CdSnMgO3 (cadmium tin magnesium oxide) in Pmm2, at 12 gigapascals by LDA -> volume 11.8 Å³/atom
ordered Hf0.75Zr0.25O2 in Cmmm, at 5 gigapascals by PBEsol -> volume 10.4 Å³/atom
TiNbMoN3 (titanium niobium molybdenum nitride) in P3m1 by PBEsol -> volume 9.9 Å³/atom
CSiO4 in R-3m, at 8 gigapascals by PET-OMAD-S (machine-learned potential) -> volume 13.1 Å³/atom
EuNi9Si4 (europium nickel silicide) in I4/mcm by PBE+U -> volume 12.5 Å³/atom
TiOH2 in P4/mmm by LDA -> volume 12.0 Å³/atom
intermetallic MnFePtNi5 in P4/mmm, -3% biaxial strain parallel to (100) by PBEsol -> volume 11.1 Å³/atom
FeCoNi2 in Pmm2, +1% uniaxial strain along [001] by PBE -> volume 11.2 Å³/atom
CdPbS2 (cadmium lead sulfide) in P4/mmm, at 4 gigapascals by LDA -> volume 21.2 Å³/atom
wurtzite GaSb in P6_3mc, at 2 gigapascals by PBEsol -> volume 27.5 Å³/atom
HfMoN2 (hafnium molybdenum nitride) in P4/mmm by PBE -> volume 10.9 Å³/atom
Zn3Cs2N2Te in P6/mmm by MACE-MPA-0 (machine-learned potential) -> volume 30.2 Å³/atom
beta-Al2Ca3N4, ε_[001] = -2%, uniaxial by PET-OMat-S (machine-learned potential) -> volume 13.4 Å³/atom [measured: unstrained Al2Ca3N4 (C2/c): volume = 13.42 Å³/atom (293 K, diffraction)]
t-HfO2, -1.5% biaxial strain parallel to (001) by SCAN -> volume 10.6 Å³/atom [measured: unstrained HfO2 (P21/c): volume = 11.53 Å³/atom (diffraction)]
BaReO3 (barium rhenium oxide) in Pm-3m by PBE -> volume 13.3 Å³/atom
CdCaGeP2 in P6_3mc, ε_[11-20] = -2%, uniaxial by r²SCAN -> volume 23.1 Å³/atom
Zr2AgNi in P4/mmm by WC -> volume 17.5 Å³/atom
Hf4N3 (hafnium nitride) in I4/mmm, ε_[001] = -1.5%, uniaxial by PBEsol -> volume 12.9 Å³/atom
BaSrZr2O6 in Amm2, +1.5% biaxial strain in the (010) plane by rigid-ion Morse (force field) (remark: doubtful) -> volume 14.9 Å³/atom
IrPtSi2 (iridium platinum silicide) in P2_1/m, +0.75% biaxial strain parallel to (100) by PBEsol -> volume 14.7 Å³/atom
GaB2N2Sb in Cm by PBEsol -> volume 14.9 Å³/atom
Sr2TiSnO6 in P4/mmm by PBE+U -> volume 13.1 Å³/atom
InSb (indium antimonide) in Pmmn by PBE -> volume 28.2 Å³/atom [measured: InSb (F-43m): volume = 33.85 Å³/atom (diffraction)]
ScAu2NiO4 (scandium gold nickel oxide) in P-3m1 by MACE-MPA-0 (machine-learned potential) (remark: not the ground state) -> volume 13.2 Å³/atom